Simulation summary

## KScIn2Br6 (R3)
PBEsol results
remark: without LO-TO splitting
ω_max(Γ): 226 cm^-1

## stannite Cu2ZnSnS4, uniaxial strain ε = +0.75% along [100]
PBEsol results
average volume per atom: 19.4 Å³ per atom
measured: unstrained Cu2ZnSnS4 (I-4): volume 20.02 Å³/atom (293 K, diffraction)

## monoclinic ordered Ba0.5Sr0.5SnSe2 (P2/m)
RPA@r2SCAN results
ΔH_f: -1.32 eV per atom

## CsAuZnSe2 (Cmme), +3.38% shear strain between [001] and [100]
HSE12 results
calculated minimum vertical band gap: 3.135 eV

## Tl4H4Te3Se (P1)
rVV10 results
remark: doubtful: it relaxed to a cell whose proportions differ from the given one's by over 8%
Γ-point frequency of the computational cell's topmost phonon branch: 4218 cm^-1
excess enthalpy over a mechanical mixture of P-1 TlHSe and P-1 TlHTe: 2.680 meV/atom

## orthorhombic CaPd2GeAs (Fmm2)
PBEsol+DMFT results
highest long-lived on-site d-electron moment in the paramagnetic (PM) phase: 0.012 μB
max. instantaneous d moment: 0.702 μB
QP mass enhancement: 1.016

## cubic SrCd3O4 (Pm-3m)
PET-MAD-S 1.6 (machine-learned potential) results
lowest zone-center optical phonon frequency (negative if imaginary): 97.42 cm^-1

## monoclinic BiAsSe (C2/m), at 1 GPa
r2SCAN+D3(BJ) results
remark: doubtful
lowest zone-center optical phonon frequency (negative if imaginary): -25.70 cm^-1

## tetragonal AcAgOSe (P4/nmm), under biaxial strain of +0.5% in the (110) plane
r2SCAN+D3(BJ) results
remark: without LO-TO splitting
ω_max(Γ): 429 cm^-1

## tetragonal GaAl2BN4 (I-4), under biaxial strain of -2% in the (001) plane
PBEsol on HSE06 bands+SOC results
isotropic average of the electron mobility at T = 300 K: 497.1 cm²/(V s)
mean electron mobility in the plane of strain at 300 K: 562.2 cm²/(V s)
μ_e at 300 K (⊥ strained plane): 367.1 cm²/(V s)
Tr(μ_h)/3 at T = 300 K: 79.01 cm²/(V s)
in-plane averaged hole mobility μ_h (strained plane, T = 300 K): 80.55 cm²/(V s)
hole mobility perpendicular to the strained plane at 300 K: 75.95 cm²/(V s)

## monoclinic LaRhGa (C2/m)
LDA results
remark: doubtful: it includes the strain energy of another functional's geometry
ΔH_f: -0.73 eV per atom

## tetragonal Ba4AuZn (P4/mmm)
PET-OMat-S (machine-learned potential) results
average volume per atom: 43.1 Å³ per atom

## β-BaHfP2O8
r2SCAN results
remark: doubtful
hole conductivity effective mass (directional harmonic mean): 2.059 mₑ

## tetragonal ScZrCoZn (P4mm), applied [001]–[100] shear of +3%
PBEsol results
average DOS within approximately ±0.2 eV of the Fermi level: 0.837 states/eV per atom
average band velocity magnitude at E_F: 2.533 10⁵ m/s
spin polarization ratio near the Fermi energy: -5.67 %
maximum site-projected spin moment: 0.644 μB
E_strained − E_unstrained: 2.297 meV/atom
σ_shear: 1.433 GPa

## cubic Cs2ZrI6
BLYP results
average volume per atom: 52.2 Å³ per atom

## monoclinic ordered CaI1.25Cl0.75 (Cm)
HSE06+D3(BJ) results
bulk modulus B_0: 17 GPa

## cubic ScRhNiCd (F-43m)
PBEsol results
remark: without LO-TO splitting
ω_max(Γ): 226 cm^-1

## tetragonal Sr4PBiO (I4mm)
HSE06 results
remark: without LO-TO splitting
ω_max(Γ): 313 cm^-1

## triclinic CaZn3Bi2N6 (P1)
r2SCAN+D3(BJ)-ATM results
average volume per atom: 14.6 Å³ per atom

## rhombohedral RuCu5 (R32)
HSE06 results
calculated band gap: 0.00 eV

## rock-salt ZnS (Fm-3m)
PBEsol results
calculated band gap: 0.00 eV
measured: ZnS (zincblende, F-43m): band gap 3.7 eV (300 K)

## MgMoPd6 (P4/mmm)
HSE06 results
average DOS within approximately ±0.2 eV of the Fermi level: 0.228 states/eV per atom

## tetragonal GaAl2Sb3 (I-4m2), at 0.5 GPa
r2SCAN results
lowest zone-center optical phonon frequency (negative if imaginary): 62.75 cm^-1
Tr(κ_L)/3 at 300 K: 41.14 W m⁻¹ K⁻¹
lattice thermal conductivity perpendicular to the c axis at 300 K: 43.28 W m⁻¹ K⁻¹
directionally averaged lattice thermal conductivity at 300 K without isotope scattering: 42.07 W m⁻¹ K⁻¹

## orthorhombic Nb3CO2 (Amm2)
MACE-MPA-0 (machine-learned potential) results
remark: doubtful: it relaxed to a cell whose proportions differ from the given one's by over 8%
Γ-point frequency of the computational cell's topmost phonon branch: 465.2 cm^-1

## orthorhombic Nb2MoAl (Ama2)
PET-MAD-S 1.6 (machine-learned potential) results
remark: doubtful: the cell is unstable against strain in DFT
arithmetic mean of the Voigt and Reuss shear moduli: 77.78 GPa
polycrystalline Young's modulus (Hill): 200.6 GPa
Poisson's ratio ν_H in the Hill approximation: 0.289
longitudinal wave velocity of the polycrystalline aggregate: 5.840 km/s
polycrystalline transverse sound velocity: 3.179 km/s
Debye temperature Θ_D from the average sound velocity: 413.4 K

## In3Ge2Bi2 (C2/m)
AM05 results
calculated band gap: 0.00 eV

## Ca2AuP (R3m)
HSE06 results
calculated band gap: 0.76 eV

## monoclinic Lu3HfPd4 (Cm)
MACE-MPA-0 (machine-learned potential) results
Γ-point frequency of the computational cell's topmost phonon branch: 140.7 cm^-1
excess enthalpy over a mechanical mixture of Cmcm LuPd and Cmcm HfPd: 24.97 meV/atom

## GaPV2O8 (C2/m), on the lattice of AlGaV2O8
PBEsol results
magnetic moment: 0.17 μ_B/atom

## tetragonal Sc3Co2Ga (P4/mmm), uniaxial strain ε = -2.4% along [001]
PET-OMat-S (machine-learned potential) results
lowest zone-center optical phonon frequency (negative if imaginary): 96.32 cm^-1

## ZrPdCu4 (F-43m)
HSE06 results
average volume per atom: 13.7 Å³ per atom

## orthorhombic SiSe2, at 2 GPa
PET-MAD-S 1.6+D3(BJ) (machine-learned potential) results
average volume per atom: 25.1 Å³ per atom
measured: SiSe2 (Ibam) at ambient pressure: volume 28.25 Å³/atom (diffraction)